First-principles data

With HSE06 hybrid DFT, we obtain for TaW6Mo [P4/mmm] (remark: without LO-TO splitting) an ω_max(Γ) of 250 cm⁻¹. Calculations on Ti3ZrBi2P2 [P-6m2] with r2SCAN meta-GGA yield an average DOS within approximately ±0.4 eV of the Fermi level of 0.484 states/eV per atom. In experiments on BeO (bromellite, P63mc), the refractive index is 1.728 (single crystal, birefringent). Calculations on beryllium monoxide (BeO) [P4_2/mnm, tetragonal] with HSE06 hybrid DFT yield an energy at which optical absorption first reaches 10 per micrometre of 9.864 eV, a R at 589 nm of 5.700 %, a real refractive index (589 nm) of 1.627, an extinction coefficient at 589 nm of 0.000, a real refractive index (193 nm) of 1.720 and an extinction coefficient at 193 nm of 0.000. Calculations on MgZnSn2P4O16 [C2/m, monoclinic] (biaxially strained by -1.5% in the (001) plane) with r2SCAN meta-GGA yield a distance from O to its farthest first-shell neighbor of 1.564 Å and a lattice strain Δd/d_0 of the (001) planes of 0.683 %. Calculations on MoNi4 [R-3m, rhombohedral] with MACE-MPA-0 (machine-learned potential) yield a formation energy from the elements of 0.12 eV atom⁻¹. With r2SCAN meta-GGA, we obtain for Pb2CdSnTe4 [R3m, rhombohedral] a formation energy from the elements of -0.42 eV atom⁻¹. Calculations on NdSBr [P4/nmm, tetragonal] with HSE06+SOC yield a net spin moment of 0.98 μB per atom. Measurements on unstrained RuIn3 (P42/mnm) find a = 6.995, c = 7.236 Å (powder X-ray diffraction). With HSE06 hybrid DFT, we obtain for RuIn3 [P42/mnm] (+0.75% biaxial strain in the (110) plane) a length of lattice vector a of 7.017 Å, a lattice parameter c of 7.320 Å, a crystal density of 8.211 g/cm3, a mean nearest-neighbour distance of 2.672 Å, a d_min(In–first shell) of 2.640 Å and a distance from In to its farthest first-shell neighbor of 2.786 Å. Calculations on Zr3TiPd12 [P-3m1, trigonal] with MS-PBEl yield an average DOS within approximately ±0.4 eV of the Fermi level of 0.231 states/eV per atom. With MACE-MPA-0 (machine-learned potential), we obtain for NiPt4Ag3 [P3m1, trigonal] an elastic tensor component C44 of 27.13 GPa, a ν (Hill average) of 0.376, a polycrystalline longitudinal elastic wave velocity v_l of 3.699 km s⁻¹, a transverse sound velocity v_t of the polycrystalline aggregate of 1.647 km s⁻¹ and a Debye characteristic temperature from elastic data of 219.8 K. With DFT (PBEsol), we obtain for In5Ga3Se8 [Pm] a hole effective mass (harmonic mean over directions) of 0.405 m_e. With mBEEF, we obtain for Sr4O3 [R-3m, rhombohedral] (under 4 GPa pressure) an average DOS within approximately ±0.2 eV of the Fermi level of 0.193 states/eV per atom. Calculations on SmNiRuGe2 [I-4m2, tetragonal] (under 4.5 GPa pressure) with HSE06 hybrid DFT yield an average volume per atom of 17.1 Å^3/atom. Calculations on BeZn3Se4 [P-43m, cubic] with MS-B86bl yield an average volume per atom of 21.6 Å^3/atom. Calculations on cobalt distannide (CoSn2) [I4/mcm, tetragonal] ([001] axis strained by -2.25%, remaining dimensions unchanged) with DFT (PBEsol) yield an average DOS within approximately ±0.2 eV of the Fermi level of 0.453 states/eV per atom, a strain energy E_s of 6.351 meV per atom and a uniaxial stress (tension positive) of -5.362 GPa. Calculations on SnZnGe2O6 [R3] with r2SCAN+rVV10 yield a formation energy from the elements of -1.72 eV atom⁻¹. Calculations on In3Al5PAs7 [Pm, monoclinic] with DFT (PBEsol) yield a hole effective mass (harmonic mean over directions) of 0.177 m_e and a median energy of optical excitations of 3.977 eV. Calculations on carbon ditelluride (CTe2) [P4_2/mnm, tetragonal] with DFT-LDA yield a calculated bandgap of 0.66 eV. Calculations on Sc4RuCo [P4/mmm, tetragonal] with DFT (PBEsol) yield a formation energy from the elements of -0.34 eV atom⁻¹. With DFT (PBEsol), we obtain for Rb3CrTe4 [I-43m, cubic] (biaxially strained by -1% in the (001) plane) a net spin moment of 0.12 μB per atom. In the lab, unstrained SrO (Fm-3m) shows an electron mass of 0.77 m_e (polaron, Hall mobility). Calculations on strontium monoxide (SrO) [P6_3/mmc, hexagonal] (under biaxial strain of +2% in the (11-20) plane, other dimensions fixed) with DFT (PBEsol) yield an effective mass of electrons of 0.32 m_e. Calculations on NpNi2Ge2 [P4/mmm, tetragonal] (uniaxial strain ε = +0.5% along [001]) with PBEsol+SOC yield a net spin moment of 0.00 μB per atom. Calculations on Hf4AuGeC2 [P-6m2, hexagonal] (biaxially strained by +3% in the (0001) plane) with r2SCAN meta-GGA yield a lattice strain Δd/d_0 of the (0001) planes of -2.209 %. Calculations on LaYMn4Si4 [Cmmm, orthorhombic] with r2SCAN meta-GGA yield a crystal density of 5.600 g/cm3, a mean nearest-neighbour distance of 2.533 Å, a length of lattice vector a of 5.585 Å, a lattice constant b of 10.63 Å, a lattice parameter c of 5.592 Å and a mean distance between the manganese site and the 4 closest atoms of 2.401 Å.